* Mg2Cd2Te3Se in C2, (001)-plane biaxial strain: -1%: GGA-PBEsol volume 32 Å³ per atom
* YPtMg in P-62m: WC volume 21 Å³ per atom
* YbIn2Sb2 in P-3m1: r2SCAN meta-GGA density of states within about 0.2 eV of the Fermi level 0.519 states/eV per atom
* PtCoOSe in R3m, uniaxially strained by +0.75% along [1-100]: GGA-PBE lattice constant a 3.158 Å, lattice constant c 19.98 Å, density 10.13 g/cm³, mean distance to the nearest neighbour 2.074 Å, shortest distance from Pt to its first shell of neighbours 1.994 Å, longest distance from Pt to its first shell of neighbours 1.994 Å
* Nb2C in P-3m1, (0001)-plane biaxial strain: +1%: r2SCAN meta-GGA volume 14 Å³ per atom
* HfN in P63/mmc, at p = 10 GPa: PET-OMAD-S (machine-learned potential) lowest optical phonon at the zone centre (negative if imaginary) 132.4 cm⁻¹
* CoNi4Si10 in Immm, (100)-plane biaxial strain: -2%: r2SCAN meta-GGA density of states within about 0.4 eV of the Fermi level 0.175 states/eV per atom, energy relative to the unstrained cell 10.36 meV/atom, mean in-plane stress, positive in tension -6.611 GPa
* Ti3Nb2Mn7 in P-3m1: GGA-PBE formation energy -0.2 eV per atom
* TaVMoSi6 in P2: MS2 theoretical band gap 0.0 eV
* LiI in P63mc, +1.2% biaxial strain in the (0001) plane: GGA-PBE lattice constant a 4.621 Å, lattice constant c 7.324 Å, density 3.283 g/cm³, mean distance to the nearest neighbour 2.796 Å, shortest distance from I to its first shell of neighbours 2.796 Å, longest distance from I to its first shell of neighbours 2.805 Å; vs observed: LiI (P63mc): a = 4.514, c = 7.311 Å (film, X-ray diffraction); unstrained LiI (Fm-3m): density 4.06 g/cm³ (298 K)
* HfTiSe4 in P-4m2, at 4 GPa: GGA-PBE (remark: doubtful) density of states within about 0.2 eV of the Fermi level 0.105 states/eV per atom
* TiTaAl4 in Amm2: MACE-MPA-0 (machine-learned potential) volume 16 Å³ per atom